{"compound": "Ti2ZrZn", "space_group": "P4mm", "method": "HSE06 hybrid DFT", "theoretical band-gap energy [eV]": 0.00}
{"compound": "CaPbTeBr2", "space_group": "P2/m", "method": "optB88-vdW", "B0 [GPa]": 22}
{"compound": "tetragonal InN4Sc2Y", "space_group": "I4/mmm", "method": "evGW0@r2SCAN", "theoretical direct band gap [eV]": 1.774}
{"compound": "orthorhombic Cl4Cs3Fr", "space_group": "Cmmm", "method": "r2SCAN meta-GGA", "remark": "doubtful", "reciprocal of the direction-averaged inverse hole effective mass [mₑ]": 1.877}
{"compound": "orthorhombic BiF6Sb", "space_group": "Amm2", "method": "EV93", "mean clamped-ion dielectric constant": 3.367, "static refractive index n(0) averaged over directions": 1.835}
{"compound": "hexagonal Al3Co", "space_group": "P6_3/mmc", "method": "r2SCAN meta-GGA", "length of lattice vector a [Å]": 4.116, "lattice constant c [Å]": 7.500, "calculated density [g/cm^3]": 4.222, "average nearest-neighbor distance ⟨dNN⟩ [Å]": 2.416}
{"compound": "rhombohedral CaLi2Na2P2", "space_group": "R-3m", "method": "r2SCAN meta-GGA", "remark": "without LO-TO splitting", "maximum zone-center phonon frequency (no LO-TO splitting) [cm⁻¹]": 410}
{"compound": "cubic Ba2LiO6Ti", "space_group": "Fm-3m", "method": "DFT (PBEsol)", "lowest Γ-point phonon frequency excluding acoustic modes (imaginary reported as negative) [cm⁻¹]": 112.4}
{"compound": "rhombohedral Cl6Pb2RbTl", "space_group": "R3", "system": "using the KTlPb2Cl6 cell parameters", "method": "HSE06 hybrid DFT", "average nearest-neighbor distance ⟨dNN⟩ [Å]": 2.944, "mean Rb-site bond distance (CN = 6) [Å]": 3.341}
{"compound": "hexagonal CHfTeZr", "space_group": "P6_3mc", "method": "OFR2", "volume [Å^3/atom]": 17.6}
{"compound": "NbReMo2Se8", "space_group": "Pmm2", "method": "rVV10", "B0 [GPa]": 49}
{"compound": "orthorhombic Cu2Rb2SSe", "space_group": "Amm2", "method": "DFT (PBEsol)", "Debye temperature ΘD from the average sound velocity [K]": 157.8}
{"compound": "cubic AlIrMgZr", "space_group": "F-43m", "system": "using the MgZrIrIn cell parameters", "method": "HSE06 hybrid DFT", "theoretical direct band gap [eV]": 1.782}
{"compound": "orthorhombic InS3Sb", "space_group": "Cmc2_1", "method": "HSE06+D3(BJ)", "volume [Å^3/atom]": 22.5}
{"compound": "rhombohedral perovskite potassium niobate", "system": "(10-10) plane strained biaxially by +1%", "method": "DFT (PBEsol)", "volume [Å^3/atom]": 13.0, "observed": "unstrained KNbO3 (P4mm): volume = 12.98 Å³/atom (diffraction)"}
{"compound": "L12-ordered Fe3Pt", "system": "biaxially strained by +2.4% in the (110) plane, cell otherwise fixed", "method": "DFT-LDA", "electronic density of states near the Fermi level (within about 0.2 eV) [states/eV per atom]": 1.260, "⟨vF⟩ [10⁵ m/s]": 2.829, "spin polarisation near the Fermi level [%]": -57.87, "largest local magnetic moment (spin contribution) [μB]": 2.691, "observed": "unstrained Fe3Pt (ordered fcc, Pm-3m): ordered moment = 2.7 μB (for Fe)"}